cubic Ag2O: calculated and measured properties

Density
- lab: 7.22 g/cm³ (cubic, 298 K)
- lab: 7.14 g/cm³ (cubic, 289.65 K)
- lab: 7.2 g/cm³ (cubic, 298 K)
- lab: 7.1 g/cm³ (293 to 298 K)
- calculated, DFT (r2SCAN): 7.15 g/cm³
- calculated, DFT (PBE): 6.906 g/cm³
- calculated, r2SCAN+rVV10: 7.28 g/cm³
- calculated, r2SCAN+U: 7.15 g/cm³
- calculated, DFT (PBEsol): 7.394 g/cm³
- calculated, hybrid DFT (HSE06): 7 g/cm³

Formation energy
- lab: -7.2 kcal/mol, or -0.104 eV/atom (formation enthalpy, cubic, 298 K)
- lab: -30.6 kJ/mol, or -0.106 eV/atom (formation enthalpy, 298 K)
- lab: -30.56 kJ/mol, or -0.1056 eV/atom (formation enthalpy, 298 K)
- calculated, SevenNet-l3i5 (machine-learned potential): -0.094 eV/atom
- calculated, hybrid DFT (HSE06): -0.064 eV/atom
- calculated, MACE-MPA-0+D3(BJ) (machine-learned potential): -0.103 eV/atom
- calculated, r2SCAN+rVV10: -0.129 eV/atom
- calculated, DFT (PBEsol): -0.075 eV/atom
- calculated, MACE-MPA-0 (machine-learned potential): -0.181 eV/atom
- calculated, r2SCAN+U: -0.197 eV/atom
- calculated, DFT (r2SCAN): -0.148 eV/atom
- calculated, DFT (PBE): -0.09 eV/atom
- calculated, DFT-LDA: -0.134 eV/atom
- calculated, WC: -0.077 eV/atom
- calculated, revPBE: -0.066 eV/atom
- calculated, optB88-vdW: -0.197 eV/atom
- calculated, the learned potential PET-MAD, at its own relaxed structure and not DFT's: -0.15 eV/atom

Band gap
- lab: 1.4 eV
- lab: 1.2 eV (300 K)
- calculated, rSCAN: 0.23 eV
- calculated, DFT (PBE): 0.00 eV
- calculated, GW (G0W0 from HSE06): 1.78 eV
- calculated, PBE+D4: 0.00 eV
- calculated, hybrid DFT (HSE06): 1.17 eV
- calculated, TPSS: 0.00 eV
- calculated, DFT (r2SCAN): 0.24 eV
- calculated, HSEsol: 1.18 eV
- calculated, revTPSS: 0.00 eV
- calculated, HSE03: 0.88 eV
- calculated, revPBE: 0.00 eV
- calculated, DFT (PBEsol): 0.00 eV
- calculated, DFT-LDA: 0.00 eV
- calculated, PBE0: 1.74 eV

Volume
- lab: 17.98 Å³/atom (diffraction)
- lab: 17.50 Å³/atom (diffraction)
- calculated, MACE-MPA-0 (machine-learned potential): 18.82 Å³/atom
- calculated, hybrid DFT (HSE06): 18.32 Å³/atom
- calculated, PBE+U: 18.58 Å³/atom
- calculated, CHGNet 0.3.0 (machine-learned potential): 19.09 Å³/atom
- calculated, revPBE: 19.35 Å³/atom
- calculated, revTPSS: 17.86 Å³/atom
- calculated, DFT (r2SCAN): 17.91 Å³/atom
- calculated, PET-OMAD-S (machine-learned potential): 17.42 Å³/atom
- calculated, optB88-vdW: 18.58 Å³/atom
- calculated, SevenNet-l3i5+D3(BJ) (machine-learned potential): 18.28 Å³/atom
- calculated, DFT (PBEsol): 17.35 Å³/atom
- calculated, DFT (PBE): 18.57 Å³/atom
- calculated, r2SCAN+U: 17.94 Å³/atom
- calculated, DFT-LDA: 16.71 Å³/atom

Electron mass
- lab: 0.7 m_e
- calculated, DFT (r2SCAN): 0.53 m_e

Lattice constant a
- lab: 4.74 Å (C3 (cuprite type), diffraction)
- lab: 4.7 Å (diffraction)
- lab: 4.69 Å (cuprite)
- lab: 4.72 Å (cubic, 298 K)
- calculated, DFT (r2SCAN): 4.754 Å
- calculated, DFT (PBE): 4.812 Å
- calculated, DFT (PBEsol): 4.704 Å

Highest zone-center phonon (calculated without LO-TO splitting)
- lab: 540 cm⁻¹ (powder, 300 K, far-infrared absorption)
- calculated, PET-OMat-S (machine-learned potential): 514.7 cm⁻¹
- calculated, PET-MAD-S 1.6 (machine-learned potential): 542.1 cm⁻¹
- calculated, vdW-DF-cx: 558.4 cm⁻¹
- calculated, RPBE: 476.5 cm⁻¹
- calculated, CHGNet 0.3.0 (machine-learned potential): 408.8 cm⁻¹
- calculated, DFT-LDA: 599.5 cm⁻¹
- calculated, PBEsol+SOC: 563.2 cm⁻¹
- calculated, DFT (PBEsol): 565.9 cm⁻¹
- calculated, MACE-MPA-0+D3(BJ) (machine-learned potential): 517.8 cm⁻¹
- calculated, WC: 564.9 cm⁻¹
- calculated, MACE-MPA-0 (machine-learned potential): 479.4 cm⁻¹
- calculated, DFT (r2SCAN): 550.3 cm⁻¹
- calculated, DFT (PBE): 514.4 cm⁻¹
- calculated, BLYP: 481.7 cm⁻¹

Debye temperature
- lab: 90 K
- calculated, DFT (PBE): 62.16 K
- calculated, RPBE: 48.47 K
- calculated, MACE-MPA-0 (machine-learned potential): 91.74 K
- calculated, SevenNet-0 (machine-learned potential): 93.75 K

Cohesive energy
- lab: 849.32 kJ/mol, or 2.9342 eV per atom (298 K)
- lab: 2.92 eV per atom (heats of formation)
- lab: 2.9219 eV per atom (cubic, 0 K)
- calculated, DFT (r2SCAN): 3.01 eV/atom
- calculated, DFT (PBE): 2.82 eV/atom
- calculated, r2SCAN+rVV10: 3.19 eV/atom